Simulation summary

We ran r2SCAN on K4NiPdTe4 (C2/m) and found that its energy of formation is -0.9 eV per atom.

When Ti2Ge2Te7 (C2/m) is calculated with PET-OMat-S (machine-learned potential), the energy of formation is -0.3 eV per atom.

When Ag7Sn2 (P-3m1) is calculated with PBEsol, the energy of formation is 0.0 eV per atom.

When Al3CoNi (P3m1) is calculated with LDA, the energy of formation is -0.6 eV per atom.

When Li2MgI4 (Cmmm) is calculated with PET-OMat-S (machine-learned potential), the energy of formation is -1.3 eV per atom.

When V3Mo4 (I4/mmm) is calculated with PET-MAD-S 1.6 (machine-learned potential), the energy of formation is -0.1 eV per atom.

When CsKIn2O2 (Cm) is calculated with MACE-MPA-0 (machine-learned potential), the energy of formation is -1.1 eV per atom.

We ran r2SCAN+rVV10 on HfV2C2 (Immm) (remark: doubtful: it includes the strain energy of another functional's geometry) and found that its energy of formation is -0.8 eV per atom.

When Ag3CuAl6 (P3m1) is calculated with MACE-MPA-0 (machine-learned potential), the energy of formation is 0.0 eV per atom.

We ran MACE-MPA-0 (machine-learned potential) on Re3FeCo4 (I4/mmm) and found that its energy of formation is 0.0 eV per atom.

We ran LAK on SnGe4S5 (Immm) (remark: doubtful: it includes the strain energy of another functional's geometry) and found that its energy of formation is -0.1 eV per atom.

We ran RPA@r2SCAN on Nb2Cr4Mo3 (P-3m1) and found that its energy of formation is 0.0 eV per atom.

We ran revTPSS on SrCaTe4 (P4/nbm) and found that its energy of formation is -1.2 eV per atom.

When Zr2Au4Zn3 (C2/m) is calculated with HSE06, the energy of formation is -0.4 eV per atom.

We ran TM on ZnSiSb2 (Pna21) (remark: doubtful: it includes the strain energy of another functional's geometry) and found that its energy of formation is 0.1 eV per atom.

When NbS (I41md) is calculated with LDA, the energy of formation is -1.2 eV per atom.

We ran SevenNet-0 (machine-learned potential) on FeCo2Ga (P4/mmm) and found that its energy of formation is -0.2 eV per atom. In the lab, FeCo2Ga (Fm-3m) shows a formation enthalpy of -103.2 kJ/mol (powder, 298 K, high-temperature direct synthesis calorimetry).

We ran r2SCAN+D3(BJ) on C6H4BrNO (P21) and found that its energy of formation is 0.0 eV per atom.

We ran PET-OMat-S (machine-learned potential) on Fe3PtSi4 (R3) and found that its energy of formation is -0.5 eV per atom.

We ran PBEsol on Ga4BP5 (R3m) and found that its energy of formation is -0.3 eV per atom.

We ran r2SCAN on Al2SnO5 (Pnnm) and found that its energy of formation is -2.6 eV per atom.

We ran PET-OMat-S (machine-learned potential) on TiB4 (Immm) and found that its energy of formation is -0.2 eV per atom.

When KNa2AgO2 (I4/mmm) is calculated with PBEsol, the energy of formation is -1.0 eV per atom.

When CaAgAuGeS4 (C2) is calculated with PET-OMAD-S+D3(BJ) (machine-learned potential), the energy of formation is -0.8 eV per atom.